MgTaPt2 [Pmm2] / r²SCAN / density of states within about 0.2 eV of the Fermi level 0.513 states/eV per atom / mean Fermi velocity 5.500 10⁵ m/s / Drude plasma energy (mean over directions) 5.458 eV / resistivity times mean free path, ρλ (mean over directions) 10.12 10⁻¹⁶ Ω m²
Y₃LuGaB₃ [Cm] / r²SCAN / density 6.151 g/cm³ / mean distance to the nearest neighbour 2.314 Å / lattice constant a 7.957 Å / lattice constant b 7.069 Å / lattice constant c 5.587 Å / β of the conventional cell 110.9 °
Ba₃IrO₆ [C2/m] / PBEsol (remark: not the ground state) / net moment 0.29 μB per atom
Ni4SnSiO8 [F-43m] / PBEsol+SOC / largest spin moment on one atom 1.543 μB / largest orbital moment on one atom, in size 0.143 μB
LuSbI6 [C2], +2% biaxial strain in the (001) plane, other dimensions held / rVV10 / lowest optical phonon at the zone centre (negative if imaginary) 31.89 cm⁻¹
beta-Sn [I41/amd] / HSE06 / density of states within about 0.2 eV of the Fermi level 0.403 states/eV per atom / mean Fermi velocity 14.76 10⁵ m/s
Mg₂OS [Cm] / SevenNet-l3i5 (machine-learned potential) / energy of formation -1.90 eV per atom
Cd3SbClI2 [Pm] / AM05+SOC / computed smallest direct gap 0.578 eV
CuAl [Pm3̄m], +2.4% biaxial strain parallel to (001) / PBEsol (remark: without LO-TO splitting) / top optical phonon 256 cm⁻¹
CaTl₂SnSe₄ [I4̄2m] / PBEsol / energy of formation -0.74 eV per atom
Mg2ScTaO6 [R3] / AM05 / mean electronic relative permittivity 4.326 / long-wavelength refractive index (mean over directions) 2.080 / birefringence (extraordinary less ordinary index) -0.029
Fe₂NiGa [F4̄3m], keeping the Fe₂NiSi lattice / r2SCAN-L / density of states within about 0.2 eV of the Fermi level 0.442 states/eV per atom / mean Fermi velocity 4.367 10⁵ m/s / spin polarisation near the Fermi level -3.00 % / largest spin moment on one atom 2.625 μB
ordered MgSe₀.₂Te₀.₈ [I4̄m2] / TASK / mean electron mass 0.43 electron masses
Ca2CoO3 [P-3m1] / HSE06 (remark: without LO-TO splitting) / top optical phonon 541 cm⁻¹
HfNb₂ [Cmmm] / PET-MAD-S 1.6 (machine-learned potential) / lowest optical phonon at the zone centre (negative if imaginary) 53.78 cm⁻¹
Y₃Ag₃ZrTe₈ [R3̄m] / B1WC / computed smallest direct gap 1.320 eV
AlPt [P4/mmm] / PBEsol (remark: without LO-TO splitting) / top optical phonon 227 cm⁻¹
PdCoO₂ delafossite, ε_[0001] = +0.5%, uniaxial / PET-OMat-S (machine-learned potential) (remark: without LO-TO splitting) / top optical phonon 673 cm⁻¹ [experiment: unstrained PdCoO2 (delafossite, R-3m): highest zone-centre phonon = 730 cm⁻¹ (single crystal)]
In2Al2NAs3 [P3m1] / r²SCAN / volume 22.2 Å³ per atom
RbNa₂Sc₃Se₆ [Cm] / HSE06 (remark: without LO-TO splitting) / top optical phonon 295 cm⁻¹
Heusler ScCu₂In [Fm3̄m], -2% biaxial strain parallel to (001) / r²SCAN / volume 15.9 Å³ per atom [experiment: unstrained ScCu2In (Fm-3m): volume = 16.09 Å³/atom (diffraction)]
AuBSe₂ [I4̄2d] / r²SCAN / energy of formation 0.04 eV per atom
Y2HfN3 [C2/m] / PBEsol / volume 13.1 Å³ per atom
MoIr₅ [P2/m] / WC / density of states within about 0.4 eV of the Fermi level 0.708 states/eV per atom
WPdNi₄ [F4̄3m] / SevenNet-0 (machine-learned potential) / volume 12.0 Å³ per atom
YRh₃P [I4mm] / mBEEF / density of states within about 0.2 eV of the Fermi level 0.518 states/eV per atom
NbW [Cmmm], at p = 10 GPa / SevenNet-l3i5 (machine-learned potential) / volume 16.4 Å³ per atom
SrCuAgGeSSe₃ [P1] / LDA (remark: doubtful: it includes the strain energy of another functional's geometry) / energy of formation -0.68 eV per atom
ordered ZnS₀.₂Se₀.₈ [I4̄m2] / PET-MAD-S 1.6 (machine-learned potential) / volume 22.1 Å³ per atom
LaAuGa₆ [P4/mmm], under biaxial strain of +2% in the (100) plane, other dimensions fixed / PET-OMat-S (machine-learned potential) / lowest optical phonon at the zone centre (negative if imaginary) 47.63 cm⁻¹
CuMnAs [P4/nmm], -3% biaxial strain parallel to (001) / HSE06 (remark: not the ground state; doubtful: it relaxed to a cell whose proportions differ from the given one's by over 8%) / density of states within about 0.2 eV of the Fermi level 0.198 states/eV per atom / spin polarisation near the Fermi level -21.94 % / largest spin moment on one atom 4.515 μB / energy relative to the unstrained cell 12.29 meV/atom / mean in-plane stress, positive in tension -4.258 GPa [experiment: CuMnAs (tetragonal Cu2Sb type, P4/nmm): ordered moment = 3.6 μB (film, for Mn, 300 K, neutron diffraction)]
Mg₄GeTe₃S₂ [Cm] / LAK (remark: doubtful: it includes the strain energy of another functional's geometry) / energy of formation -0.83 eV per atom